Simulation summary

When LaLuF₆ (lanthanum lutetium fluoride) in P2/m is calculated with LAK (remark: doubtful), the hole effective mass (harmonic mean over directions) is 5.657 m₀.
When ordered InP₀.₅As₀.₅ in P4̄m2 is calculated with r²SCAN, the G_H is 31.50 GPa, the isotropic Young's modulus in the Voigt–Reuss–Hill (VRH) scheme is 81.00 GPa, the C11 is 112.2 GPa, the C12 is 27.72 GPa and the C13 is 49.26 GPa.
We ran HSE06@PBE on CaMgPt₃O₈ (calcium magnesium platinum oxide) in R3m and found that its calculated E_gap is 3.25 eV.
When CsMn₂P₆O₁₈ in P1̄ is calculated with PBE+U, the magnetization M is 0.33 μB per atom.
When CoAl₅ intermetallic in R3̄c is calculated with EAM (force field), the atomic volume is 15.7 Å^3/atom.
When TaVCN in R3m is calculated with GGA-PBEsol, the atomic volume is 9.8 Å^3/atom.
When HfNiGeSi in Pm (+1.2% biaxial strain in the (001) plane) is calculated with SCAN, the density of states within about 0.2 eV of the Fermi energy is 0.496 states/eV per atom.
When InGa₂As₃ (indium gallium arsenide) in Pm (Pm-type order, 44% pairs of dissimilar atoms) is calculated with PBE0, the calculated E_gap is 1.52 eV.
When Pb₂SnNbO₆ (lead tin niobium oxide) in P4/mmm is calculated with SevenNet-l3i5 (machine-learned potential) (remark: without LO-TO splitting), the highest Γ-point phonon frequency is 587 cm^-1.
When ordered Ta₀.₂₅Nb₀.₇₅P in P1 (P1-type order, 44% pairs of dissimilar atoms) is calculated with GGA-PBE, the heat of formation is -1.02 eV atom⁻¹.
When ScInN2 in R-3m (+1.5% uniaxial strain along [0001]) is calculated with GW (G₀W₀@PBE), the calculated E_gap is 2.50 eV.
When Na3AsS4 in I-43m is calculated with MACE-MPA-0+D3(BJ) (machine-learned potential), the G_H is 11.85 GPa, the isotropic Young's modulus in the Voigt–Reuss–Hill (VRH) scheme is 31.58 GPa, the C11 is 57.61 GPa, the C12 is 18.24 GPa, the C44 is 8.33 GPa and the Poisson's ratio (Hill) is 0.332.
We ran r²SCANh on In₃B₄N₇ in Cm (2 GPa) and found that its calculated E_gap is 2.99 eV.
When w-aluminum nitride is calculated with MEAM (force field), the S-wave velocity of the polycrystalline material is 4.640 km/s and the Θ_D (elastic) is 712.1 K. As measured, AlN (P63mc) has a transverse speed of sound of 6333 m/s, or 6.333 km/s (wurtzite) and a Debye temperature of 950 K (hexagonal, from elastic constants, from polycrystalline elastic constants).
We ran PET-OMAD-S (machine-learned potential) on MgGaAlO₄ (magnesium gallium aluminum oxide) in Imma (-2.4% uniaxial deformation along [100]) and found that its strain energy per atom is 4.437 meV atom⁻¹ and its uniaxial stress σ (positive in tension) is -6.098 GPa.
We ran GGA-PBEsol on NaGaH₄ (sodium gallium hydride) in P4₂/nmc (remark: without LO-TO splitting) and found that its highest Γ-point phonon frequency is 1846 cm^-1.
When CuAlBr₄ (copper(I) tetrabromoaluminate) in Cmmm is calculated with PBE+D3(BJ), the ρ_calc is 4.612 g/cm³, the avg. NN distance r_NN is 2.519 Å, the lattice parameter along the a axis is 8.374 Å, the cell length b is 9.461 Å, the unit-cell edge length c is 3.727 Å and the first-shell ⟨d⟩ at the Br site is 2.534 Å.
We ran LDA on cubic STO (remark: doubtful) and found that its lowest zone-center optical phonon frequency (negative if imaginary) is -36.82 cm^-1.
We ran PET-MAD-S 1.6 (machine-learned potential) on Sc3CoC4 in Immm (+1.5% biaxial strain in the (001) plane) and found that its atomic volume is 11.2 Å^3/atom. Measurements on unstrained Sc3CoC4 (Immm) find a volume of 11.11 Å³/atom (293 K, diffraction).
We ran PET-OMAD-S (machine-learned potential) on Cs2CuAlI6 in P4/mmm (remark: without LO-TO splitting) and found that its highest Γ-point phonon frequency is 255 cm^-1.
We ran r²SCAN on Tl₄PbTe₃ (thallium lead telluride) in I4/mcm (biaxial ε_∥ = +0.75%, (001) plane) and found that its strain energy per atom is 0.615 meV atom⁻¹ and its mean biaxial stress (tension positive) is 0.399 GPa.
When NbWRu₂O₈ (niobium tungsten ruthenium oxide) in P2/m ((100) plane strained biaxially by +1.6%, remaining dimensions unchanged) is calculated with PET-OMat-S (machine-learned potential) (remark: doubtful: it relaxed to a cell whose proportions differ from the given one's by over 8%), the strain energy per atom is 8.988 meV atom⁻¹ and the mean biaxial stress (tension positive) is 7.613 GPa.
When ordered Ge₀.₆₂₅Si₀.₃₇₅ in P3m1 (+1.6% strain along [11̄00], no Poisson relaxation) is calculated with PBE0, the calculated E_gap is 1.52 eV.
When SbVSe4 in P63/mmc (-3.6% biaxial strain in the (0001) plane, other dimensions held) is calculated with PBE+D3(BJ), the avg. NN distance r_NN is 2.627 Å, the minimum distance from V to its nearest neighbors is 2.489 Å and the maximum first-shell bond length around vanadium is 2.489 Å.
We ran LDA+U on MgPbO₂ (magnesium lead oxide) in P4mm (remark: doubtful) and found that its hole effective mass (harmonic mean over directions) is 1.207 m₀.
We ran HSE on C₃Si in P4̄m2 (biaxial ε_∥ = +1%, (001) plane) and found that its calculated direct band gap is 2.766 eV.
We ran GGA-PBE on BaPbZr₂O₆ (barium lead zirconium oxide) in Amm2 and found that its lowest zone-center optical phonon frequency (negative if imaginary) is -33.73 cm^-1 and its one-third of the trace of the high-frequency dielectric tensor is 5.409.
We ran LDA on MnMgCl2Br2 in C2/m and found that its heat of formation is -1.68 eV atom⁻¹.
When ordered In₀.₅Al₀.₅As₀.₅Sb₀.₅ in R3m (2 GPa) is calculated with GGA-PBE, the lattice parameter along the a axis is 4.330 Å, the unit-cell edge length c is 21.10 Å, the ρ_calc is 4.922 g/cm³, the avg. NN distance r_NN is 2.552 Å, the minimum distance from Al to its nearest neighbors is 2.453 Å and the maximum first-shell bond length around aluminum is 2.651 Å.
When ordered PbSnS₁.₂Te₀.₈ in Cm (biaxial ε_∥ = +2.4%, (100) plane) is calculated with PET-OMAD-S (machine-learned potential), the atomic volume is 29.1 Å^3/atom.
We ran r²SCAN on CrFeCo₂N₄ (chromium iron cobalt nitride) in Cm and found that its lattice parameter along the a axis is 9.927 Å, its cell length b is 3.003 Å, its unit-cell edge length c is 5.206 Å, its ρ_calc is 6.123 g/cm³, its avg. NN distance r_NN is 1.801 Å and its conventional unit-cell parameter β is 100.1 deg.
We ran PBEsol+D3 on In₃P₂As in C222₁ and found that its heat of formation is -0.20 eV atom⁻¹.